First-principles data

When rock-salt ZnO in Fm-3m is calculated with PBE, the Poisson's ratio (Hill) is 0.336, the longitudinal wave speed c_L in a polycrystal is 6.129 km/s, the isotropic aggregate V_S is 3.047 km/s and the elastic Debye temperature θ_D is 470.2 K. As measured, ZnO (P63mc) has a Poisson's ratio of 0.35, a longitudinal speed of sound of 6350 m/s and a Debye temperature of 416 K. As measured, ZnO (wurtzite, P63mc) has a transverse speed of sound of 2945 m/s, or 2.945 km/s.
We ran PBEsol on potassium tin antimonide (KSnSb) in P6_3mc, #186 and found that its Hill shear modulus is 13.41 GPa, its VRH Young's modulus is 33.70 GPa, its elastic modulus C11 is 45.17 GPa, its elastic modulus C12 is 15.61 GPa and its elastic modulus C13 is 14.43 GPa.
We ran r²SCAN on delta-HfN and found that its density of states within about 0.4 eV of the Fermi energy is 0.283 states/eV per atom.
When AlB2-type TiB2 is calculated with WC, the V/N is 8.5 A^3/atom. As measured, it has a volume of 8.55 Å³/atom (diffraction).
We ran PBEsol on indium gallium aluminum nitride (InGaAl2N4) in I-4, #82 and found that its V/N is 11.8 A^3/atom.
When hcp Mg in P6_3/mmc, #194 (at p = 1 GPa) is calculated with MEAM (force field), the V/N is 22.6 A^3/atom. In experiments on Mg (P63/mmc) at ambient pressure, the volume is 23.24 Å³/atom (diffraction).
We ran r²SCAN on intermetallic NbIr in P4/mmm, #123 and found that its directionally averaged resistivity–mean free path product is 5.970 10⁻¹⁶ Ω m², its basal-plane ρλ is 5.814 10⁻¹⁶ Ω m², its out-of-plane (c-axis) ρλ product is 6.309 10⁻¹⁶ Ω m², its Poisson's ratio (Hill) is 0.323, its longitudinal wave speed c_L in a polycrystal is 5.311 km/s and its isotropic aggregate V_S is 2.716 km/s.
When Ga2NP in P3m1, #156 is calculated with PBEsol (remark: without LO-TO splitting), the highest-frequency Γ mode without LO–TO splitting is 562 cm⁻¹.
When intermetallic NbMo in Pm-3m, #221 is calculated with PET-OMAD-S (machine-learned potential), the bulk modulus B is 201 GPa.
When alpha-LiAlO2 in R-3m, #166 is calculated with PBEsol, the Hill shear modulus is 109.4 GPa, the VRH Young's modulus is 263.8 GPa, the elastic modulus C11 is 414.7 GPa, the elastic modulus C12 is 88.49 GPa and the elastic modulus C13 is 31.98 GPa.
We ran PBE on ordered PbTe0.75S0.25 in Pm-3m, #221 and found that its V/N is 33.6 A^3/atom.
When intermetallic CrW in Pm-3m, #221 is calculated with PET-OMAD-S (machine-learned potential), the Hill shear modulus is 110.9 GPa, the VRH Young's modulus is 293.1 GPa, the frequency of the highest optical mode at Γ in the computed cell is 296.4 cm⁻¹, the ΔH_mix from the Im-3m end members Cr and W is 36.97 meV atom⁻¹, the Poisson's ratio (Hill) is 0.322 and the longitudinal wave speed c_L in a polycrystal is 5.382 km/s.